Computed values

[PBE] cubic HfZrMo4 [F-43m]: length of lattice vector a = 7.590 angstrom, theoretical density = 9.928 g/cm³, average nearest-neighbour interatomic distance = 2.838 angstrom, min. Hf–1NN distance = 3.147 angstrom, largest Hf–ligand distance in the first coordination shell = 3.286 angstrom
[PET-OMat-S (machine-learned potential)] rhombohedral HgCd4S5 [R3m]: lowest optical phonon frequency at Γ (imaginary shown as negative) = 24.11 cm⁻¹
[PBEsol+D3] monoclinic aluminum chloride [C2/m], +0.5% [010] uniaxial strain: mean atomic volume = 20.9 A^3/atom [observed: unstrained AlCl3 (C2/m): volume = 22.09 Å³/atom (diffraction)]
[MACE-MPA-0 (machine-learned potential)] monoclinic In4GaAsSb4 [Cm]: θ_D^el = 194.2 K
[WC] KNaH2Te2 [Pm], +2.4% uniaxial strain along [010]: calculated bandgap = 2.17 eV
[PET-OMat-S (machine-learned potential)] orthorhombic NbW6 [Fmmm], -0.5% [001] uniaxial strain: energy difference ΔE with respect to the unstrained lattice = 0.423 meV/atom, tension-positive uniaxial stress = -1.593 GPa
[SevenNet-0 (machine-learned potential)] hexagonal HfZrN2 [P-6m2]: C44 = 100.2 GPa, VRH Poisson's ratio = 0.320, longitudinal sound velocity v_l (polycrystalline) = 6.211 km s⁻¹, polycrystalline transverse sound velocity = 3.196 km s⁻¹, θ_D^el = 465.7 K
[PBEsol] tetragonal Pt3Ni3Sn2 [P-4m2]: theoretical density = 14.44 g/cm³, average nearest-neighbour interatomic distance = 2.691 angstrom, length of lattice vector a = 3.843 angstrom, c lattice constant = 7.779 angstrom, Sn-site bond length averaged over the 12 nearest neighbours = 2.729 angstrom
[PBEsol] tetragonal SnSi2Ge3 [I-4m2], (001) in-plane biaxial strain of +3%, no out-of-plane cell relaxation: average nearest-neighbour interatomic distance = 2.502 angstrom, min. Ge–1NN distance = 2.473 angstrom, largest Ge–ligand distance in the first coordination shell = 2.636 angstrom
[PBE+D3(BJ)] Hf2CS2 [I4/mmm]: mean atomic volume = 19.7 A^3/atom
[rev-vdW-DF2] h-BN [P63/mmc], +2% uniaxial strain along [11-20]: calculated bandgap = 3.46 eV [observed: unstrained BN (hexagonal, P63/mmc): band gap = 6.0 eV (direct)]
[PBE] trigonal MgCd3Zn2S6 [P3m1], -0.75% [1-100] uniaxial strain: length of lattice vector a = 4.018 angstrom, c lattice constant = 19.98 angstrom, theoretical density = 4.050 g/cm³, average nearest-neighbour interatomic distance = 2.449 angstrom, min. Mg–1NN distance = 2.458 angstrom, largest Mg–ligand distance in the first coordination shell = 2.462 angstrom
[PBE] monoclinic HfTiB2 [P2_1/m], under biaxial strain of +1% in the (001) plane: mean atomic volume = 12.1 A^3/atom
[r2SCAN] rhombohedral Bi2RuFeO6 [R3], -0.8% [0001] uniaxial strain: net magnetization = 0.60 μB/atom
[PET-OMAD-S (machine-learned potential)] orthorhombic In2Al2AsSb3 [Pmm2], under biaxial strain of +0.8% in the (100) plane: energy difference ΔE with respect to the unstrained lattice = 1.081 meV/atom, average in-plane stress (σ_xx + σ_yy)/2 (tensile > 0) = 0.725 GPa
[PBEsol] monoclinic InTaN2O [C2/m], pressure: 12 GPa: length of lattice vector a = 7.604 angstrom, lattice parameter b = 7.716 angstrom, c lattice constant = 5.310 angstrom, theoretical density = 9.822 g/cm³, average nearest-neighbour interatomic distance = 2.029 angstrom
[vdW-DF2] orthorhombic CoNi3Si8 [Pmmm], under biaxial strain of -1.5% in the (001) plane: D(E) averaged from about 0.4 eV below to about 0.4 eV above E_F = 0.181 states/eV per atom
[LDA (VWN)] GaSnB2 [R-3m], at 7.5 GPa: D(E) averaged from about 0.2 eV below to about 0.2 eV above E_F = 0.371 states/eV per atom, Fermi-surface average of v_F = 11.85 10⁵ m/s
[Stillinger-Weber (force field)] trigonal Zn2SSe [P3m1], -1.5% [11-20] uniaxial strain: lowest optical phonon frequency at Γ (imaginary shown as negative) = 97.54 cm⁻¹
[PBE] orthorhombic BaSrZr2O6 [Pmm2] (remark: doubtful): direction-averaged hole mass m_h (harmonic mean) = 1.333 m_0
[PBEsol] rhombohedral Ni2CuSn [R3m], under biaxial strain of +1% in the (0001) plane: ε_zz (z normal to the (0001) plane) = -0.755 %
[PBEsol+D3] tetragonal Cs2Sn2Cl3Br3 [P-4m2]: calculated smallest direct gap = 0.365 eV [observed: CsSnCl1.5Br1.5 (alloy, Pm-3m): band gap = 2.26 eV (diffuse reflectance)]
[HSE06] tetragonal Mg2SeS [P-4m2]: calculated bandgap = 3.85 eV
[rVV10] monoclinic Pb2Sn2Se3Te3 [Cm]: mean atomic volume = 31.5 A^3/atom